Computed values

Formula & Space group & measured & Functional & Volume [A^3/atom] \\
\hline
Ruddlesden-Popper Ba2SnO4 & I4/mmm & volume 16.17 Å³/atom (diffraction) & HSE06 hybrid DFT & 16.3 \\
LiIrPtGa & No. 216 & - & DFT (PBEsol) & 12.9 \\